DFT results

1. InAl3As2P2 [P3m1], -0.5% uniaxial strain along [11-20]: DD-PBE0 calculated smallest direct gap 2.240 eV
2. Al5GaP5As [Pmm2], +6.75% shear strain between [001] and [010]: hybrid DFT (HSE06) calculated smallest direct gap 1.907 eV, direction-averaged hole mass mh (harmonic mean) 0.326 mₑ, energy relative to the unstrained structure 19.19 meV per atom, shear stress τ 4.360 GPa
3. B-Ta2O5, +2% biaxial strain parallel to (100), zero out-of-plane strain: GW (G0W0 from HSE06) calculated smallest direct gap 5.117 eV [expt.: unstrained Ta2O5 (Amm2): band gap 4.0 eV (powder, diffuse reflectance)]
4. Na2Ta2Se3S [P3m1], +1% biaxial strain in the (0001) plane: GLLB-SC calculated smallest direct gap 1.336 eV
5. monoclinic ordered AlP0.625As0.375 [No. 6]: SOGGA11 calculated smallest direct gap 0.938 eV
6. cubic antiperovskite Ca3GeO: r2SCAN-L calculated smallest direct gap 0.209 eV [expt.: Ca3GeO (Imma): optical gap 0.8 eV (from a Tauc plot for a direct gap, at room temperature, by diffuse reflectance, on a pressed powder)]
7. triclinic C7H3ClN2O2 [No. 2]: HSE06+D3 calculated smallest direct gap 3.935 eV
8. monoclinic C5F2BrI2N [No. 14]: rVV10 calculated smallest direct gap 2.814 eV